Simulation summary

1. strontium silicide (Sr3Si5) (P31m), neutral Si vacancy defect (8-fold site), 48-atom supercell: r2SCAN meta-GGA mean outward shift of the defect site's first shell of neighbours 0.061 Å, largest shift of a host atom 0.147 Å
2. K4H3F (I4/mmm): HSE06 hybrid DFT computed widest gap near the Fermi level 4.834 eV, computed gap between filled and empty levels 4.834 eV
3. ordered Zr2AuZn0.25Hg0.75 (Immm): DFT (PBEsol) energy of formation -0.41 eV per atom
4. AgCuZnSnTe4 (I-4), Ga substituting for Zn, on 1 of 5 sublattice sites: r2SCAN+SOC computed gap between filled and empty levels 0.000 eV
5. zero-dimensional perovskite tetracesium lead hexabromide, Cu substituting for Pb, on 1 of 4 sublattice sites: PBEsol+D3 computed widest gap near the Fermi level 3.154 eV, computed gap between filled and empty levels 0.532 eV [experiment: undoped Cs4PbBr6 (R-3c): optical gap = 3.6 eV (powder, 295 K, diffuse reflectance)]
6. BaAl2S4, (100) film, about 8 Å thick (on the ordered crystal's own axes): HISS ionization potential 7.43 eV
7. La3Y2ScTe6 (C2/m), neutral Te vacancy (next to 3 La, 2 Sc and 1 Y), 36-atom cell: vdW-DF3-opt2 density of states within about 0.4 eV of the Fermi level 0.700 states/eV per atom
8. yttrium scandium nitride (YScN2) (I41/amd), (0 0 1) facet, 7.0 Å thick: MS2 (remark: doubtful: it includes the strain energy of another functional's geometry) surface energy 1.21 J/m²
9. Rb2OsF2Br4 (C2/m), S substituting for F, on 1 of 8 sublattice sites: r2SCAN+D3(BJ)-ATM (remark: doubtful: it includes the strain energy of another functional's geometry) substitution energy 3.12 eV
10. intermetallic Ta3Pt4 (I4/mmm), (1 1 0) facet, 4.7 Å thick: r2SCAN meta-GGA work function 4.61 eV
11. intermetallic RuNi2Al3 (P-3m1), neutral Al vacancy defect (next to 5 Ni and 3 Ru), vs. pure elements, 36 atoms/cell: MS-PBEl (remark: doubtful: it includes the strain energy of another functional's geometry) defect formation energy 2.84 eV
12. magnesium yttrium palladium phosphide (MgYPd5P2) (P4/mmm): r2SCAN+rVV10 density of states within about 0.4 eV of the Fermi level 0.246 states/eV per atom